Computed values

According to PBEsol, beta-Y2Si2O7 (space group C2/m) has an atomic volume of 13.0 Å3/atom. Experiment gives it a volume of 12.92 Å³/atom (280 K, diffraction).

According to PBEsol, Hf4TaNb3Re4 (space group P2/m) has an atomic volume of 18.0 Å3/atom.

At the PET-MAD-S 1.6 (machine-learned potential) level, orthorhombic Sc6YGa3N10 (space group Amm2) shows an atomic volume of 11.2 Å3/atom.

At the RPBE level, theta-TaN (space group P-6m2) shows an atomic volume of 11.0 Å3/atom. Experimentally, it has a volume of 10.78 Å³/atom (diffraction).

According to PET-OMat-S (machine-learned potential), cubic CsKNaAlH6 (space group F-43m) has an atomic volume of 14.9 Å3/atom.

According to PBE+D3, tetragonal ZnP2 (space group I4_122) has an atomic volume of 18.6 Å3/atom. Experiment gives ZnP2 (P41212) a volume of 19.99 Å³/atom (diffraction).

At the PBEsol level, zinc-blende Sn0.5Ge0.5 shows an atomic volume of 28.6 Å3/atom.

At the GFN1-xTB (tight binding) level, SnSiGe2 (space group Cm) shows an atomic volume of 26.6 Å3/atom.

According to PET-MAD-S 1.6 (machine-learned potential), C14 Laves phase CaLi2 (space group P63/mmc) has an atomic volume of 28.5 Å3/atom. Measurements on it find a volume of 28.97 Å³/atom (diffraction).

According to RPBE, tetragonal PdAuPb4 (space group I422) has an atomic volume of 26.8 Å3/atom.

According to PBE, hexagonal NaAu2 (space group P6_3/mmc) has an atomic volume of 21.0 Å3/atom. In the lab, NaAu2 (Fd-3m) shows a volume of 20.16 Å³/atom (diffraction).

According to PBE, cubic Nb6BiSb (space group Pm-3) has an atomic volume of 19.0 Å3/atom.